DFT results

- HO–Si–NH–Si(O)(O)–OH dimer configuration (strain = +2%): VASP (PBE, initial state) O 1s shift -0.58 eV, Si 2p shift of the right atom 1.49 eV
- Pd(100)|MgO|NiO|MgO at +1% strain: PBE+U work function 3.40 eV, ordering energy 96.0 meV, work of separation 0.723 J/m²
- LT-Mo₂O₈Zr: r²SCAN volume 18.1 Å³ per atom [experimental value: volume = 17.87 Å³/atom (diffraction)]
- BaCoGeLi [P2₁/m, no. 11]: PBE volume 23.4 Å³ per atom
- Si: silicon with 1 Cu, 1 Si and 2 H added, in charge state +1, structure ae733e: our DFT code (PBEsol) energy from the start -1.19 eV
- NaAgSc2O4 [P-3m1]: HSE06 formation energy -2.68 eV per atom
- Al₄₃Ga₃In₂N₄₈ containing oxygen as an impurity: HSE (32% exact exchange) energy over the unstrained binaries 29 meV per cation
- Be₄CsLaN₄ [P4/mbm, no. 127]: r2SCAN+rVV10 volume 13.7 Å³ per atom
- Cl₈IrPt [C2/m, no. 12]: r2SCAN+rVV10 formation energy -0.61 eV per atom
- Cu₄LaRh [Cmmm, no. 65]: r²SCAN theoretical band gap 0.00 eV
- PPrS [Pnma, no. 62]: r²SCAN volume 22.6 Å³ per atom
- LaNaS₂ [C2, no. 5]: r²SCAN net magnetic moment 0.00 μB per atom
- Ca₂IO₄P [Pbcm, no. 57]: r²SCAN hole self-trapping energy 0.48 eV, depth of the self-trapped hole's level 1.58 eV
- InOI [Pmmn], start: r²SCAN: G₀W₀@r2SCAN least direct gap by G0W0 from r2SCAN 3.05 eV, excess of the least direct gap over the band gap by G0W0 from r2SCAN 0.22 eV
- FLuO [R3̄m, no. 166]: r2SCAN+rVV10 density 8.69 g/cm³, energy above competing phases 125 meV/atom, cohesive energy 6.85 eV/atom
- Be₄Ni₅Pt [P4/nmm, no. 129]: PBE formation energy -0.38 eV per atom